Calculated properties

Calculations on WMoTe4 in P-6m2 (-1.6% uniaxial strain along [1-100]) with PBE0@PBE yield a calculated bandgap of 1.76 eV.
Calculations on TiGeO4 in Cmmm (with the lattice vectors of SnGeO4) with MS2 yield a calculated bandgap of 1.15 eV.
Calculations on Ge2BiGaTe5 in P3m1 (P3m1 order with 20% unlike pairs) with DFT-LDA yield a calculated bandgap of 0.00 eV.
Calculations on cubic perovskite silver tantalate with DFT (PBEsol) yield a calculated bandgap of 1.61 eV.
With r2SCAN+D4, we obtain for InGa3TeSe3 in P3m1 (+3% uniaxial strain along [11-20], other dimensions held) a calculated bandgap of 0.15 eV.
With DFT (PBEsol), we obtain for GaInO3 in C2/m (pressure: 6 GPa) a calculated bandgap of 1.53 eV. In experiments on GaInO3 (β-Ga2O3 type, C2/m) at ambient pressure, the band gap is 3.3 eV (approximate).
Calculations on HgZn3S4 in P3m1 with B3LYP yield a calculated bandgap of 2.27 eV.
With HSE06@PBE, we obtain for vacancy-ordered double perovskite rubidium hexabromoplatinate in Fm-3m a calculated bandgap of 2.29 eV.
Calculations on Rb2ScAgCl6 in P4/mmm (+1% uniaxial strain along [110]) with DFT (PBEsol) yield a calculated bandgap of 1.71 eV.
With DFT (PBE), we obtain for MgZnO2 in I41/amd (uniaxial [100] strain of -0.5%) a calculated bandgap of 1.97 eV. Experimentally, MgZnO2 (alloy, P63mc) has a band gap of 4.5 eV (film).
Calculations on WTaSeTe3 in P3m1 with rev-vdW-DF2 yield a calculated bandgap of 0.00 eV.
Calculations on silicon carbide in P3m1 with HSE06 hybrid DFT yield a calculated bandgap of 2.66 eV. In the lab, SiC (phase not stated) shows a band gap of 3.05 eV (one of several polytypes).
With PBE0@PBE, we obtain for Mg3N2O8 in P21/c (+2% uniaxial strain along [001]) a calculated bandgap of 7.86 eV.
Calculations on BST50 in Fm-3m ((001) in-plane biaxial strain of +0.75%) with r2SCAN meta-GGA yield a calculated bandgap of 2.17 eV. In the lab, Ba0.5Sr0.5TiO3 (alloy, Pm-3m) shows an optical gap of 3.05 eV (film, spin-coated at 5500 rpm on Si(100), annealed 850 C, reflectance Tauc plot).
With r2SCAN meta-GGA, we obtain for TaNb3C2N2 in Pmm2 ((001) in-plane biaxial strain of +0.5%) a calculated bandgap of 0.00 eV.
Calculations on NbWS2Te2 in P3m1 (uniaxial [11-20] strain of +1.5%) with PBE+D3(BJ) yield a calculated bandgap of 0.00 eV.
Calculations on AgNO3 in R-3c with PBEsol+D3(BJ) yield a calculated bandgap of 1.51 eV.
With LAK, we obtain for Mo3InSe3 in P63/m (+3% uniaxial strain along [11-20]) a calculated bandgap of 0.00 eV. As measured, unstrained Mo3InSe3 (P63/m) has a band gap of 0 eV (a metal, no gap).
With DFT (PBE), we obtain for AgCu3Ni2Sn2 in Amm2 (at 16 GPa) a calculated bandgap of 0.00 eV.
With PBE0@PBE, we obtain for NaMgSb in P4/nmm (biaxially strained by -3.6% in the (001) plane, cell otherwise fixed) a calculated bandgap of 2.12 eV.
Calculations on AgCuAl in C2/m with DFT (PBE) yield a calculated bandgap of 0.00 eV.
With DFT (PBE), we obtain for Hf3Al3C5 in P63/mmc (pressure: 4 GPa) a calculated bandgap of 0.00 eV.
With GLLB-SC, we obtain for Tl3AsS3 in R3m a calculated bandgap of 1.75 eV.
With GLLB-SC, we obtain for Y2InN3 in P-3m1 (-2% uniaxial strain along [0001]) a calculated bandgap of 2.26 eV.
With HSE06@PBE, we obtain for InGaAlN3 in P3m1 (+2.4% uniaxial strain along [0001]) a calculated bandgap of 1.73 eV.
Calculations on 2H-tungsten diselenide (uniaxial [11-20] strain of +2%) with vdW-DF-cx yield a calculated bandgap of 0.83 eV. When WSe2 (P63/mmc) is measured, the band gap is 1.2 eV (n-type).
With DFT (PBEsol), we obtain for HfTi3O8 in Cm a calculated bandgap of 2.29 eV.
Calculations on BiOF in R-3m with r2SCAN meta-GGA yield a calculated bandgap of 3.43 eV. As measured, BiOF (P4/nmm) has a band gap of 3.4 eV.
With DFT (PBE), we obtain for SrIr2 in Fd-3m ((001) in-plane biaxial strain of +2%) a calculated bandgap of 0.00 eV. Measurements on unstrained SrIr2 (Fd-3m) find a band gap of 0 eV (a metal, no gap).
With HSE06@PBE, we obtain for HfMoO5 in C2/m (uniaxial [100] strain of -1.6%) a calculated bandgap of 3.74 eV.
Calculations on Hf3ZrO8 in P-4m2 with TPSS yield a calculated bandgap of 4.45 eV.
Calculations on Co2MoAl in Fm-3m with DFT (PBE) yield a calculated bandgap of 0.00 eV.